DFT results

Formula & Space group & Case & Theory & Remark & Result & experiment \\
\hline
Ir$_2$Lu$_5$ & C2/c & - & PET-MAD-S 1.6 (machine-learned potential) & - & atomic volume 24 Å^3/atom & volume 23.72 Å³/atom (diffraction) \\
Cs2SnBr2Cl4 & I4/mmm & Se substituting for Br, 1 in 8 & r2SCAN & - & calculated largest spacing between adjacent energy levels near the Fermi level 1.501 eV; calculated HOMO-LUMO gap 0.000 eV & - \\
CdI2-type titanium ditelluride & - & cobalt atom occupying a titanium lattice site (CoTi), 1 of 9 replaced & rVV10 & - & mean density of states in a window of roughly ±0.4 eV centred on E$_F$ 0.580 states/eV per atom & - \\
γ-Ti3O5 & C2/c & Bi substituting for Ti (site 1 of 2), 1 in 12 & HSE12s & doubtful: the run may have ended in a false, metastable or unconverged electronic or spin state & mean density of states in a window of roughly ±0.4 eV centred on E$_F$ 0.222 states/eV per atom & - \\
PdPtBa$_2$ & P2$_1$/m & - & PBEsol & - & atomic volume 28 Å^3/atom & - \\
(010) Cu$_2$Ba$_3$O$_5$ surface & Immm & 6.1 Å thin film & BEEF-vdW & - & calculated minimum direct band gap 0.271 eV & - \\
SrCa2Au & P4/mmm & neutral Ca vacancy, 32-atom cell, from the pure elements & r2SCAN & - & E$_{form}$ 1.4 eV & - \\
NiSiO3 & C2/c & (001) surface, 7.3 Å film & r2SCAN & doubtful: the cells may differ in a second way, such as a distortion that only some of them made, so their differences needn't come from the stated change & electron affinity 5.0 eV & - \\
CdZnCsBO$_3$Cl$_2$ & R3 & - & r2SCANh & - & alloy formation enthalpy from the R32 parent compounds CsZn$_2$BO$_3$Cl$_2$ and CsCd$_2$BO$_3$Cl$_2$ -1.811 meV/atom & - \\
strontium hafnate & R$\bar{3}$c & neutral hafnium-on-strontium antisite defect (HfSr), 40-site supercell & r2SCAN & - & calculated largest spacing between adjacent energy levels near the Fermi level 3.496 eV; calculated HOMO-LUMO gap 1.271 eV & undoped SrHfO3 (cubic perovskite, Pm-3m): band gap 6.1 eV \\
hexagonal rhodium monoboride & - & neutral missing rhodium atom (VRh), 32-site supercell & r2SCAN & - & mean density of states in a window of roughly ±0.4 eV centred on E$_F$ 0.170 states/eV per atom & - \\
LuHCl & - & neutral missing hydrogen atom (VH) in a sheet, 24-site supercell & r2SCAN+SOC & - & calculated largest spacing between adjacent energy levels near the Fermi level 0.246 eV; calculated HOMO-LUMO gap 0.000 eV & - \\
molybdenum ditelluride & P$\bar{6}$m2 & nanosheet, 4-layer & LDA & - & valence band maximum below the vacuum level 5.1 eV & MoTe2 (P63/mmc): ionisation energy 4.9 eV ((0001) face, photoemission) \\
CuPdHf & P4/nmm & neutral hydrogen interstitial (H$_{\mathrm{i}}$), 24-atom supercell, referenced to the pure elements & r2SCAN+D3(BJ)-ATM & doubtful: it includes the strain energy of another functional's geometry & E$_{form}$ 0.3 eV & - \\
(110) Heusler AlCo$_2$Nb surface & - & 8.3 Å thin film & LDA & - & mean density of states in a window of roughly ±0.2 eV centred on E$_F$ 0.942 states/eV per atom; largest on-site spin moment 0.000 μ_B & - \\
FeCo9 & P-6m2 & - & r2SCAN & - & mean density of states in a window of roughly ±0.4 eV centred on E$_F$ 0.787 states/eV per atom; near-E$_F$ spin polarization -67.98 %; largest on-site spin moment 2.845 μ_B & - \\
HfCrP & Pnma & (001) surface, 3.7 Å film & PBEsol & doubtful & net spin moment 0.1 μB/atom & - \\
(010) YHOS surface & P2$_1$/m & 7.7 Å thin film & r2SCAN+D3(BJ)-ATM & - & electron affinity 2.0 eV & - \\
hexagonal tantalum disilicide & - & sodium atom occupying a silicon lattice site (NaSi), x_Na = 5.56% & HISS & - & mean density of states in a window of roughly ±0.4 eV centred on E$_F$ 0.215 states/eV per atom & - \\
(100) Ir$_4$Ru surface & I4/m & 6.0 Å thin film & LDA & - & workfunction 5.4 eV & - \\
ordered Sc$_{0.2}$In$_{0.8}$N & Cm & - & DD-r2SCANH & - & calculated largest spacing between adjacent energy levels near the Fermi level 1.598 eV; calculated HOMO-LUMO gap 1.598 eV & - \\
(010) Ta$_2$Se$_3$ surface & P2$_1$/m & 5.0 Å thin film & r2SCAN & - & avg. NN distance r$_{NN}$ 2.524 Å; slab thickness d between the centres of the outermost atoms 4.334 Å; separation of the closest pair of atoms 2.470 Å & - \\
Ga$_2$InN$_2$As & P3m1 & - & optB88-vdW & - & calculated electronic band gap 0.0 eV & - \\
güggenite (Cu$_2$MgO$_3$) & - & lithium atom occupying a copper lattice site (LiCu), 1 of 16 replaced & PBEsol & - & mean density of states in a window of roughly ±0.4 eV centred on E$_F$ 0.338 states/eV per atom & - \\
BaZn2InSn & - & (100) film, about 9 Å thick (on the ordered crystal's own axes), with Tl for the outermost In & PBEsol & - & avg. NN distance r$_{NN}$ 2.871 Å; z$_{max}$ − z$_{min}$ of the atomic positions 7.346 Å; minimum distance d$_{min}$ from a substitution site to any atom in the rest of the slab 2.859 Å & - \\
Sr3Cr2O8 & C2 & neutral Sr vacancy (10-fold site), 26-atom cell & HSE12s & - & M$_{tot}$ per cell 2 μ_B; largest on-site spin moment 1.020 μ_B & - \\
NiAg$_2$Ba$_2$O$_2$Se$_2$ & I4/mmm & sulfur atom occupying a selenium lattice site (SSe), 1 of 8 replaced & r2SCAN & doubtful: the cells may be in different spin or electronic states, so their differences needn't come from the stated change & M$_{tot}$ per cell 6 μ_B & - \\
(11$\bar{2}$0) Ga$_2$BP$_3$ surface & P3m1 & 7.3 Å thin film & r2SCAN+D3(BJ)-ATM & - & surface energy 0.8 J/m² & - \\
(010) Fe$_9$Ge surface & C2/m & 6.0 Å thin film & HSE12s & - & mean density of states in a window of roughly ±0.2 eV centred on E$_F$ 0.319 states/eV per atom; near-E$_F$ spin polarization -37.46 %; largest on-site spin moment 3.352 μ_B & - \\
In5GaTeSe5 & Cm & sheet, 1 layer & r2SCAN+D3(BJ) & - & energy of cleavage 0.3 J/m² & - \\
CsK3Ag4F12 & P422 & - & LDA & - & atomic volume 15 Å^3/atom & - \\
SrFeRuO6 & P312 & - & r2SCAN0 & - & calculated electronic band gap 2.8 eV & - \\